Simulation summary

compound, symmetry, case, theory, remark, result, experiment
antifluorite Li2Se, Fm-3m, -, GGA-PBEsol, -, Hill-averaged Poisson ratio 0.197; aggregate compressional wave velocity VP 4.927 km s⁻¹; polycrystalline shear wave velocity 3.027 km s⁻¹; θD from elastic constants 382.9 K, -
Na7LiSe4, P-43m, -, LDA, -, cell volume per atom 24 Å³/atom, -
cadmoselite (CdSe), -, -, Stillinger-Weber (force field), -, cell volume per atom 28 Å³/atom, volume 28.05 Å³/atom (diffraction)
VFeBi, F-43m, -, PET-OMat-S (machine-learned potential), -, shear modulus (VRH average) 25.50 GPa; Hill-averaged Young's modulus 72.25 GPa; single-crystal elastic constant C11 239.1 GPa; single-crystal elastic constant C12 96.62 GPa; single-crystal elastic constant C44 10.63 GPa; Hill-averaged Poisson ratio 0.416, -
sphalerite (SZn), -, (001)-plane biaxial strain: -1.5%, PET-OMat-S (machine-learned potential), -, cell volume per atom 20 Å³/atom, unstrained SZn (F-43m): volume 20.51 Å³/atom (diffraction)
ordered K0.5Li0.5I, P4/mmm, -, GGA-PBEsol, -, D_calc 3.475 g cm⁻³; mean nearest-neighbor separation 3.294 Å; average nearest-neighbor distance around K (CN = 6) 3.297 Å; average nearest-neighbor distance around Li (CN = 6) 3.297 Å, -
hcp La, -, -, LDA, doubtful, N(E) within ~0.2 eV of EF 1.759 states/eV per atom, -
pyrite FeS2, Pa-3, -, PET-OMat-S (machine-learned potential), -, directionally averaged lattice thermal conductivity κL at 300 K 44.74 W/m·K; orientation-averaged phonon thermal conductivity at 300 K for isotopically pure material 47.95 W/m·K, "thermal conductivity 37.9 W/(m K) (pyrite, 273 K)"
L12 Pd3Ti, Pm-3m, uniaxial strain ∥ [001]: -1.6%, r²SCAN, doubtful, N(E) within ~0.2 eV of EF 0.319 states/eV per atom, -
ordered In0.5Ga0.25Al0.25As, P-42m, -, GGA-PBEsol, doubtful: the gap is so narrow that the bands may be inverted, directionally averaged hole effective mass (harmonic mean) 0.051 mₑ, -
Br3FRb4, Pm-3m, -, GGA-PBEsol, -, mean high-frequency relative permittivity 2.446; isotropically averaged refractive index n(λ → ∞) 1.564; birefringence Δn (ne − no) 0.000, -
rutile O2Sn, P42/mnm, P = 12 GPa, GGA-PBEsol, -, cell volume per atom 12 Å³/atom, O2Sn (P42/mnm) at ambient pressure: volume 11.92 Å³/atom (diffraction)
ordered CdS0.5Se0.5, P-4m2, -, GGA-PBE, -, cell volume per atom 28 Å³/atom, -
AgPd, P4/mmm, lattice fixed to that of PdZn, GGA-PBE, -, computed band gap Eg 0.0 eV, -
FeNbSb half-Heusler, -, -, GW (G0W0@PBEsol), -, computed band gap Eg 0.4 eV, band gap 0.41 eV (room-temperature FTIR reflectance)
Al2Li3, R-3m, -, r²SCAN, -, cell volume per atom 16 Å³/atom, -
Ru2TaTi, P4/mmm, -, PET-OMat-S (machine-learned potential), -, single-crystal elastic constant C44 82.20 GPa; Hill-averaged Poisson ratio 0.359; aggregate compressional wave velocity VP 5.234 km s⁻¹; polycrystalline shear wave velocity 2.455 km s⁻¹; θD from elastic constants 331.3 K, -
CuIrNb2, Pmm2, -, GGA-PBE, -, N(E) within ~0.2 eV of EF 0.862 states/eV per atom; average Fermi velocity 3.239 10⁵ m/s, -
A-type La2O3, -, P = 2.5 GPa, GGA-PBEsol, -, lowest zone-centre optic mode frequency (negative when imaginary) 107.5 cm-1; directionally averaged lattice thermal conductivity κL at 300 K 5.697 W/m·K; κph(300 K) perpendicular to the c axis 5.643 W/m·K; κph ∥ c at 300 K 5.804 W/m·K; orientation-averaged phonon thermal conductivity at 300 K for isotopically pure material 5.698 W/m·K, -
ScGaN2, P-4m2, -, GW (G0W0@PBEsol), -, computed direct band gap 3.782 eV, -
BrPSr2, R-3m, -, GGA-PBEsol, -, θD from elastic constants 242.5 K, -
rock salt PbSe, Fm-3m, -, LDA (VWN), -, computed band gap Eg 0.2 eV, "band gap 0.28 eV (300 K, direct)"
O3PbTi, P4mm, -, HSEsol, -, computed direct band gap 3.454 eV, -
O2Si, I41/amd, -, GGA-PBEsol, -, cell volume per atom 9 Å³/atom, O2Si (P3221): volume 12.56 Å³/atom (diffraction)